Within HSE06, strontium tetraborate [Pmn2$_{1}$, orthorhombic] is found to have a heat of formation of -2.73 eV/atom. Measurements on SrB4O7 (Pmn21) find a formation enthalpy of -2.8783 eV/atom (orthorhombic, 298 K).

The (210) surface plane of iron diboride [Pnma, orthorhombic] (nonmagnetic calculation) was studied in r2SCAN, where its work function Φ equals 4.60 eV.

Within HSE06, calcite-type gallium orthoborate is found to have a calculated smallest direct band-gap energy E$_{g}$,dir of 6.24 eV, a crystallographic density D$_{x}$ of 4.98 g/cm³ and an E$_{hull}$ (compound itself excluded from the hull) of -8 meV atom⁻¹.

The (110) surface of Zn2As2O7 [C2/m] was studied in r2SCAN, where its r2SCAN E$_{ads}$(H$_{2}$, molecular) equals -0.12 eV.

CaCu$_{4}$Al$_{8}$ [I4/mmm, tetragonal] was studied in r2SCAN+rVV10, where its shear modulus of elasticity equals 77 GPa and its Young's modulus of elasticity equals 186 GPa.

SrCoAsH [P4/nmm] was studied in r2SCAN (remark: the magnetic order is undecided), where its net spin moment equals 0.14 Bohr magnetons per atom.

PdPt$_{2}$Bi$_{2}$ [R-3m, rhombohedral] was studied in r2SCAN, where its average vacancy-set energy equals 1.12 eV.

H$_{i}$ in Sc$_{2}$GeN [P6$_{3}$/mmc, hexagonal] was studied in r2SCAN (remark: in a cell of 24 atoms), where its H binding energy (one added atom) equals -0.19 eV and its relaxation volume of one H interstitial equals 2.3 Å^3.

Within G₀W₀@r2SCAN, Ca$_{3}$GeN$_{3}$ [R-3, rhombohedral] (start: r²SCAN) is found to have a smallest vertical quasi-particle gap at the G₀W₀ level with an r²SCAN reference of 1.84 eV and a smallest vertical gap minus band gap by single-shot GW on r2SCAN orbitals of 0.35 eV.

CaZn$_{2}$As$_{2}$ [P-3m1, trigonal] was studied in r2SCANh, where its V/N equals 20.8 A^3/atom. Experiment gives it a volume of 21.03 Å³/atom (diffraction).

Within r2SCAN+rVV10, PdSe2O5 [C2/c] is found to have a crystallographic density D$_{x}$ of 4.98 g/cm³, an E$_{hull}$ (compound itself excluded from the hull) of -9 meV atom⁻¹ and an atomisation energy per atom of 3.74 eV/atom.

Sn$_{Sc}$ in Sc$_{2}$GeSe$_{4}$ [Fd-3m, cubic] was studied in r2SCAN+rVV10, against HSE06's band edges, where its donor ionisation energy (E$_{C}$ − E$_{D}$) equals 1.16 eV, its defect acceptor level above the valence band edge equals 0.09 eV and its trap depth of the deepest defect level, relative to the nearest band edge equals 0.09 eV.

Within r2SCAN, Sc6Rh5 [Immm] is found to have a V/N of 17.8 A^3/atom.

Within DD-r2SCANH with spin-orbit coupling, bismuth disulfide [C2/m, monoclinic] is found to have a smallest vertical gap relative to the band gap E$_{g}$, both from DD-r2SCANH of 0.04 eV.

KGeON [Pca21] was studied in r2SCAN, where its depth of the hole polaron level equals 1.25 eV and its self-trapping energy of the hole polaron equals 0.41 eV.

Gd$_{3}$BiO$_{3}$ [C2/m, monoclinic] was studied in r2SCAN, where its maximum local magnetic moment equals 6.86 μB, its magnetic polarization J equals 0.00 T and its FM stabilisation energy against the most favourable competing order equals -10 meV per magnetic atom.

The (116) surface plane of ZrCu$_{2}$Al$_{5}$ [I4/mmm, tetragonal] was studied in r2SCAN, where its E$_{surf}$ equals 1.38 J m⁻².

Within PBEsol, the (203) surface plane of Zr$_{6}$Ni$_{2}$N [C2/m, monoclinic] (nonmagnetic calculation) is found to have a work function Φ of 3.93 eV.

TaNi$_{2}$Ru [Cmcm, orthorhombic] was studied in r2SCAN, where its net spin moment equals 0.19 Bohr magnetons per atom.

Within r2SCAN+rVV10, PtIn [P6/mmm, hexagonal] is found to have a V/N of 20.3 A^3/atom.

Within r2SCAN, the (110) surface plane of AgZnGaSe$_{3}$ [I-42d, tetragonal] is found to have an E$_{surf}$ of 0.35 J m⁻².

lithium magnesium germanate [Pc, monoclinic] was studied in r2SCAN, where its shear modulus of elasticity equals 46 GPa and its Young's modulus of elasticity equals 117 GPa.

H$_{i}$ in Nb$_{4}$FeSi [P4/mcc, tetragonal] was studied in r2SCAN, where its H binding energy (one added atom) equals 0.49 eV, its relaxation volume of one H interstitial equals 2.9 Å^3 and its ΔM$_{tot}$ of the cell on adding one H atom equals 0.00 μB.

The (111) surface plane of Ni$_{7}$Ge$_{4}$ [Cmcm, orthorhombic] (nonmagnetic calculation) was studied in r2SCAN, where its work function Φ equals 4.80 eV.